Calculations on BiTeBr (No. 186) with r2SCAN+D3(BJ) yield a calculated density of 6.539 g/cc, a ⟨dNN⟩ of 3.048 angstrom, an a-axis length of 4.288 angstrom, a lattice constant c of 13.29 angstrom and a ⟨d⟩ from the Br site to its 3 NNs of 3.102 angstrom. In experiments on BiTeBr (P3m1), the density is 6.65 g/cm³ (experimental density). With DFT (r2SCAN), we obtain for ZrOSe (No. 216) a calculated density of 5.820 g/cc, a ⟨dNN⟩ of 2.584 angstrom, an a-axis length of 5.967 angstrom and a ⟨d⟩ from the Se site to its 4 NNs of 2.584 angstrom. Calculations on LiLu2Pt (No. 225) (ε_[001] = +0.8%, uniaxial) with DFT-PBEsol yield a calculated density of 11.66 g/cc, a ⟨dNN⟩ of 2.945 angstrom, a distance from platinum to the closest atom in its first coordination shell of 2.945 angstrom, a distance from platinum to the furthest atom in its first coordination sphere of 2.945 angstrom and a ⟨ε⊥⟩ of -0.249 %. With DFT-PBE, we obtain for Ca2FeNbO6 (No. 25) a calculated density of 4.318 g/cc, a ⟨dNN⟩ of 2.023 angstrom, an a-axis length of 3.877 angstrom, a cell parameter along the b axis of 8.000 angstrom, a lattice constant c of 4.029 angstrom and a ⟨d⟩ from the Ca site to its 12 NNs of 2.803 angstrom. With DFT (r2SCAN), we obtain for zinc blende MgSe a calculated density of 3.275 g/cc, a ⟨dNN⟩ of 2.572 angstrom, an a-axis length of 5.939 angstrom and a shortest interatomic distance involving Mg of 2.572 angstrom. When MgSe (rock salt, Fm-3m) is measured, the density is 4.21 g/cm³. Calculations on TaSbS5 (No. 107) with DFT-PBE yield a calculated density of 2.925 g/cc, a ⟨dNN⟩ of 2.372 angstrom, an a-axis length of 6.151 angstrom, a lattice constant c of 13.90 angstrom and a ⟨d⟩ from the S site to its 2 NNs of 2.597 angstrom. Calculations on TiV (No. 166) with DFT-PBE yield a calculated density of 5.299 g/cc, a ⟨dNN⟩ of 2.792 angstrom, an a-axis length of 2.803 angstrom, a lattice constant c of 13.65 angstrom and a shortest interatomic distance involving V of 2.792 angstrom. With DFT-PBEsol, we obtain for YHfFe4 (No. 216) a calculated density of 9.502 g/cc, a ⟨dNN⟩ of 2.609 angstrom, an a-axis length of 7.001 angstrom and a ⟨d⟩ from the Y site to its 16 NNs of 2.936 angstrom. Calculations on Mn3AgZn2 (No. 65) with DFT-PBEsol yield a calculated density of 8.115 g/cc, a ⟨dNN⟩ of 2.645 angstrom, an a-axis length of 3.842 angstrom, a lattice constant c of 3.720 angstrom and a ⟨d⟩ from the Ag site to its 12 NNs of 2.706 angstrom. Calculations on KNbS3 (No. 160) with DFT-PBEsol yield a calculated density of 3.315 g/cc, a ⟨dNN⟩ of 2.498 angstrom, an a-axis length of 6.827 angstrom, a lattice constant c of 8.497 angstrom and a ⟨d⟩ from the S site to its 2 NNs of 2.450 angstrom. Calculations on ReMoS2Se2 (No. 160) with PBE+D3(BJ) yield a calculated density of 7.623 g/cc, a ⟨dNN⟩ of 2.438 angstrom, an a-axis length of 3.186 angstrom, a lattice constant c of 37.49 angstrom and a ⟨d⟩ from the Re site to its 6 NNs of 2.473 angstrom. With DFT-PBEsol, we obtain for La4As3 (I-43d) a calculated density of 6.914 g/cc, a ⟨dNN⟩ of 3.005 angstrom, an a-axis length of 9.085 angstrom and a ⟨d⟩ from the As site to its 8 NNs of 3.149 angstrom. Calculations on antiperovskite Sc3AlC (No. 221) with DFT-PBE yield a calculated density of 3.143 g/cc, a ⟨dNN⟩ of 2.443 angstrom, an a-axis length of 4.512 angstrom and a ⟨d⟩ from the Al site to its 12 NNs of 3.191 angstrom. When it is measured, a = 4.48 Å (powder). With DFT-PBEsol, we obtain for Ba2ScTaO6 (No. 123) (33% unlike-species pairs, P4/mmm ordering) a calculated density of 7.171 g/cc and a ⟨dNN⟩ of 2.163 angstrom. With DFT-PBEsol, we obtain for ZrSiSe (No. 129) a calculated density of 6.094 g/cc, a ⟨dNN⟩ of 2.673 angstrom, an a-axis length of 3.595 angstrom, a lattice constant c of 8.359 angstrom and a ⟨d⟩ from the Se site to its 5 NNs of 2.802 angstrom. When it is measured, the density is 5.98 g/cm³ (tetragonal, X-ray density) and a = 3.623 Å (tetragonal). Calculations on MnIn2O4 (Fd-3m) (+1.5% biaxial strain in the (001) plane) with DFT-PBE yield a calculated density of 6.023 g/cc, a ⟨dNN⟩ of 2.134 angstrom, a distance from indium to the closest atom in its first coordination shell of 2.202 angstrom, a distance from indium to the furthest atom in its first coordination sphere of 2.232 angstrom and a lattice strain Δd/d0 of the (001) planes of -1.723 %. With DFT-PBE, we obtain for TiMoCo4 (No. 216) a calculated density of 8.704 g/cc, a ⟨dNN⟩ of 2.468 angstrom, an a-axis length of 6.617 angstrom and a ⟨d⟩ from the Mo site to its 16 NNs of 2.774 angstrom. Calculations on Ga2PN (No. 115) with DFT-PBE yield a calculated density of 4.831 g/cc, a ⟨dNN⟩ of 2.149 angstrom, an a-axis length of 3.585 angstrom, a lattice constant c of 9.864 angstrom and a ⟨d⟩ from the N site to its 4 NNs of 2.055 angstrom. With DFT-PBE, we obtain for RbCdF3 (No. 221) ((110) plane strained biaxially by -1.5%) a calculated density of 4.709 g/cc, a ⟨dNN⟩ of 2.415 angstrom, a distance from cadmium to the closest atom in its first coordination shell of 2.218 angstrom, a distance from cadmium to the furthest atom in its first coordination sphere of 2.251 angstrom and a lattice strain Δd/d0 of the (110) planes of 1.472 %. In the lab, unstrained RbCdF3 (perovskite (cubic), Pm-3m) shows a density of 4.971 g/cm³ (298 K, X-ray). Calculations on Zn2VAsO7 (No. 12) (0% unlike-species pairs, C2/m ordering) with DFT-PBEsol yield a calculated density of 4.651 g/cc, a ⟨dNN⟩ of 1.767 angstrom, an a-axis length of 10.44 angstrom, a cell parameter along the b axis of 8.550 angstrom, a lattice constant c of 6.452 angstrom and an angle β between the conventional lattice vectors a and c of 113.9 deg. Calculations on In2PAs (P-4m2) with DFT-PBEsol yield a calculated density of 5.202 g/cc and a ⟨dNN⟩ of 2.577 angstrom. With DFT-PBEsol, we obtain for α-LiMgP (ε_[110] = +0.5%, uniaxial) a calculated density of 1.938 g/cc, a ⟨dNN⟩ of 2.582 angstrom, a distance from phosphorus to the closest atom in its first coordination shell of 2.582 angstrom, a distance from phosphorus to the furthest atom in its first coordination sphere of 2.593 angstrom and a ⟨ε⊥⟩ of -0.096 %. With DFT-PBEsol, we obtain for BaZrS3 (No. 194) a calculated density of 4.432 g/cc, a ⟨dNN⟩ of 2.708 angstrom, an a-axis length of 6.762 angstrom, a lattice constant c of 6.146 angstrom and a ⟨d⟩ from the S site to its 2 NNs of 2.540 angstrom. With DFT (r2SCAN), we obtain for Ta3MoO6 (No. 146) a calculated density of 10.78 g/cc, a ⟨dNN⟩ of 2.093 angstrom, an a-axis length of 4.851 angstrom, a lattice constant c of 16.67 angstrom and a ⟨d⟩ from the Ta site to its 6 NNs of 2.117 angstrom.